DFT results

copper nickel oxide (CuNiO2) (Pmmm), superlattice, 3/3 stacking; r2SCAN; mean atomic volume 10.2 Å³/atom
W2SiGe3 (Amm2); PET-MAD-S 1.6 (machine-learned potential); mean atomic volume 14.6 Å³/atom
lithium cobalt iridium silicide (LiCoIrSi) (F-43m), superlattice, 1/1 stacking; HSE06; mean atomic volume 10.9 Å³/atom
AlB2-type YB2; optB88-vdW; mean atomic volume 12.1 Å³/atom [measured: volume 12.12 Å³/atom (diffraction)]
La-Ag-Al-Pb compound LaAg2AlPb (P4/mmm), superlattice, 2/2 stacking; PET-OMat-S (machine-learned potential); mean atomic volume 24.4 Å³/atom
YSiGe (P6/mmm), 2 + 2 superlattice; PBEsol; mean atomic volume 19.8 Å³/atom
cobalt aluminum germanide (Co6Al5Ge) (Cmmm); PBEsol; mean atomic volume 11.4 Å³/atom
Li-Pd-Au compound LiPdAu (P-4m2), superlattice, 2/2 stacking; PET-MAD-S 1.6 (machine-learned potential); mean atomic volume 17.9 Å³/atom
Fe-Co-Al-Ga compound Fe2CoAl2Ga2 (Fmmm), superlattice, 1/1 stacking; PET-OMat-S (machine-learned potential); mean atomic volume 13.2 Å³/atom
cadmium zinc mercury sulfide (Cd2ZnHgS4) (Pm), superlattice, 1/1 stacking; Stillinger-Weber (force field); mean atomic volume 23.6 Å³/atom
C11b Ni2Ta; r2SCAN; mean atomic volume 12.9 Å³/atom [measured: volume 13.11 Å³/atom (diffraction)]
scandium cobalt carbide (ScCoC2) (Amm2); HSE06; mean atomic volume 10.3 Å³/atom
Cr4BC (P4/mbm), superlattice, 2/2 stacking; r2SCAN+rVV10; mean atomic volume 9.0 Å³/atom
SrCuGe2 (Cmcm); PET-MAD-S 1.6 (machine-learned potential); mean atomic volume 20.6 Å³/atom
BaCuBi (P63/mmc); PET-MAD-S 1.6 (machine-learned potential); mean atomic volume 30.7 Å³/atom [measured: volume 30.43 Å³/atom (diffraction)]
IrGe (P63/mmc); PET-OMat-S (machine-learned potential); mean atomic volume 16.6 Å³/atom [measured: IrGe (Pnma): volume 15.37 Å³/atom (diffraction)]